Calculated properties

Formula	Space group	Case	experiment	Method	Remark	Magnetic moment [μB/atom]
Ir<sub>2</sub>MnRuV<sub>2</sub>	I4mm, #107	-	-	AM05	-	0.64
PtNO2F6	Cmmm	at 1.5 GPa	-	optPBE-vdW	-	0.10
Co<sub>3</sub>Ti	R-3m, #166	-	-	r²SCAN	doubtful	0.71
Al<sub>4</sub>Co<sub>6</sub>CuRu	I4mm, #107	-	-	PBEsol	-	0.58
CCrFe<sub>2</sub>Sn	P4/mmm, #123	uniaxial strain ε = +1.5% along [001]	-	LDA	-	0.81
B<sub>2</sub>Mn<sub>3</sub>Pt	Fmm2, #42	-	-	r²SCAN	-	1.64
Cr2AlGaS6	Cm	-	-	optPBE-vdW	-	0.60
Au<sub>2</sub>ScTi	Pmma, #51	-	-	PBEsol	doubtful	0.11
F<sub>6</sub>VZn	P312, #149	-	-	r²SCAN	-	0.12
ordered Sn<sub>0.5</sub>Ge<sub>0.5</sub>MoO<sub>4</sub>	Imm2, #44	-	-	PBEsol	not the ground state	0.29
NiPt	P4/mmm, #123	fixed RuPt cell	unstrained NiPt (disordered, Fm-3m): saturation moment per atom = 0.25 μB (disordered, vibrating sample magnetometer)	AM05	-	0.56
CrMo<sub>2</sub>O<sub>6</sub>Ta	R3, #146	-	-	PBEsol	doubtful	0.04
HfMoO<sub>6</sub>Ta<sub>2</sub>	R3, #146	-	-	r2SCAN+D3(BJ)	-	0.20
YCo2SiAs	Fmm2	-	-	r2SCAN+rVV10	-	0.28
Sr2LaFeO6	Fm-3m	-	-	LAK	not the ground state	0.30
L10 iron platinum	P4/mmm, #123	at a pressure of 12 GPa	FePt (P4/mmm) at ambient pressure: net moment = 1.7 μB/atom	OFR2	-	1.61
L12 CrPd<sub>3</sub>	-	[110]–[001] shear strain: +2.25%	-	r²SCAN	not the ground state	0.80
Fe<sub>2</sub>GaV	P4/mmm, #123	fixed VGaRu<sub>2</sub> cell	-	r2SCAN-L	doubtful	0.64
Ge<sub>2</sub>SnV<sub>3</sub>	P3m1, #156	-	-	optB88-vdW	doubtful	0.31
Gd2MnCo2	Immm	-	-	PBEsol	-	2.23
NbVF6	I4/mmm	+4.5% biaxial strain in the (001) plane	-	PBEsol	-	0.00
Sc4TiVPd6	C2/m	-	-	AM05	-	0.26
MgLu2IrO6	R-3	on the lattice of MgLu2CoO6	-	r2SCAN+rVV10	-	0.10
Al<sub>2</sub>FeMn	Fm-3m, #225	-	Al2FeMn (alloy, Pm-3m): saturation moment per atom = 0.4725 μB (5 K, vibrating sample magnetometry)	r²SCAN	-	1.35
Mn3FeAl4	P4/mmm	+3% biaxial strain in the (110) plane, other dimensions held	-	v2-sregTM	-	0.90
AgCo<sub>2</sub>Ru	P3m1, #156	-	-	LDA	-	0.71
HfSe<sub>3</sub>TeV	P3m1, #156	fixed HfSnSe<sub>3</sub>Te cell	-	rVV10	-	0.19
As<sub>2</sub>Ba<sub>2</sub>CuNi	P-6m2, #187	fixed Ba<sub>2</sub>NiAuAs<sub>2</sub> cell	-	optB86b-vdW	-	0.01
TiIrCoAl	F-43m	at 12 GPa	-	r²SCAN	-	0.25
MgFe2O3	C2/m	at 4.5 GPa	-	r2SCAN+SOC	not the ground state	0.00
FePt<sub>2</sub>V	P4/mmm, #123	-	-	MS0	doubtful	0.25
CaCrMnP2	I-4m2	-3% biaxial strain in the (100) plane	-	HSE06	-	1.22